{"compound": "intermetallic Mn2Fe", "space_group": "I4/mmm", "method": "DFT-r2SCAN", "calculated band gap [eV]": 0.00}
{"compound": "intermetallic Ca2Rh", "space_group": "Fm-3m", "method": "r2SCAN+rVV10", "calculated band gap [eV]": 0.00}
{"compound": "arsenic dioxide", "space_group": "Pnma", "method": "DD-r2SCANH with spin-orbit coupling", "calculated band gap [eV]": 7.00}
{"compound": "zircon-type holmium chromate", "method": "r2SCAN+U", "remark": "4f levels left out", "calculated band gap [eV]": 0.38}
{"compound": "Hg7Cd24NbTe32 (mercury cadmium niobium telluride)", "space_group": "Cm", "method": "r2SCAN+rVV10", "calculated band gap [eV]": 0.00}
{"compound": "Sr7CuZr8(BO3)16", "space_group": "P1", "method": "r2SCAN0", "calculated band gap [eV]": 4.76}
{"compound": "CoSc7Br12", "space_group": "R-3", "method": "DFT-HSE06", "calculated band gap [eV]": 0.72}
{"compound": "Ga5P3Te3", "space_group": "Pmm2", "system": "start: HSE06", "method": "GW (G0W0 from HSE06)", "calculated band gap [eV]": 0.72}
{"compound": "Hf2S3 (hafnium sulfide)", "space_group": "C2/m", "method": "r2SCAN+rVV10", "calculated band gap [eV]": 0.00}
{"compound": "MoAs2", "space_group": "C2/m", "method": "DFT-r2SCAN", "calculated band gap [eV]": 0.00, "measured": "band gap 0 eV (a metal, no gap)"}
{"compound": "ScSe2", "space_group": "C2/m", "method": "DFT-HSE06", "calculated band gap [eV]": 0.91}
{"compound": "Mg2Cd2Te3S", "space_group": "C2", "method": "DFT-HSE06", "calculated band gap [eV]": 2.32}
{"compound": "Ag8Al7SbO16", "space_group": "P1", "method": "r2SCANh", "calculated band gap [eV]": 2.32}
{"compound": "BaYAgSe3 (barium yttrium silver selenide)", "space_group": "Cmcm", "method": "DFT-HSE06", "calculated band gap [eV]": 2.11}
{"compound": "scandium tantalate", "space_group": "C2/c", "method": "DFT-r2SCAN", "calculated band gap [eV]": 4.25}
{"compound": "In2SbSe", "space_group": "P4/mmm", "method": "DFT-r2SCAN", "calculated band gap [eV]": 0.00}
{"compound": "titanium(IV) carbonate", "space_group": "R-3", "method": "DFT-HSE06", "calculated band gap [eV]": 3.85}
{"compound": "ZnBeS2 (zinc beryllium sulfide)", "space_group": "R3m", "method": "DD-r2SCANH with spin-orbit coupling", "calculated band gap [eV]": 4.46}
{"compound": "HgSn4S8 (mercury tin sulfide)", "space_group": "R-3m", "method": "r2SCANh", "calculated band gap [eV]": 0.00}
{"compound": "Y8Sc23TcO48 (yttrium scandium technetium oxide)", "space_group": "P2", "method": "DFT-HSE06", "calculated band gap [eV]": 2.27}
{"compound": "Ba5Al2Sb6 (barium aluminum antimonide)", "space_group": "Pbam", "method": "DFT-HSE06", "calculated band gap [eV]": 0.50}
{"compound": "CdZn2Se2S", "space_group": "Cmc21", "system": "start: HSE06", "method": "GW (G0W0 from HSE06)", "calculated band gap [eV]": 2.89}
{"compound": "Sc6As2S", "space_group": "C2/m", "method": "r2SCAN+rVV10", "calculated band gap [eV]": 0.00}
{"compound": "Cu2HfSe3 (copper hafnium selenide)", "space_group": "C2/m", "method": "DD-r2SCANH with spin-orbit coupling", "calculated band gap [eV]": 1.25}
{"compound": "Zr12CuC8 (zirconium copper carbide)", "space_group": "R-3m", "method": "DFT-r2SCAN", "calculated band gap [eV]": 0.00}
{"compound": "SrGaTaO5 (strontium gallium tantalum oxide)", "space_group": "C2/c", "method": "DFT-HSE06", "calculated band gap [eV]": 5.27}
{"compound": "gamma-alane", "method": "DFT-HSE06", "calculated band gap [eV]": 4.38, "measured": "AlH3 (R-3c): optical gap 3.72 eV (powder, UV-vis diffuse reflectance absorption edge)"}
{"compound": "Cd3TeS2", "space_group": "Cc", "method": "r2SCAN+rVV10", "calculated band gap [eV]": 1.19}
{"compound": "intermetallic La3CuSn2", "space_group": "Pnma", "method": "DFT-PBEsol", "calculated band gap [eV]": 0.00}
{"compound": "pyrochlore lanthanum stannate", "method": "r2SCANh", "calculated band gap [eV]": 4.41, "measured": "band gap 4.3 eV (pyrochlore)"}
{"compound": "Mg8RuIr7F48", "space_group": "R-3", "method": "DFT-HSE06", "calculated band gap [eV]": 2.04}
{"compound": "α-Si3N4", "space_group": "P31c", "method": "DD-r2SCANH", "calculated band gap [eV]": 7.29, "measured": "optical gap 5.6 eV (powder, diffuse reflectance edge)"}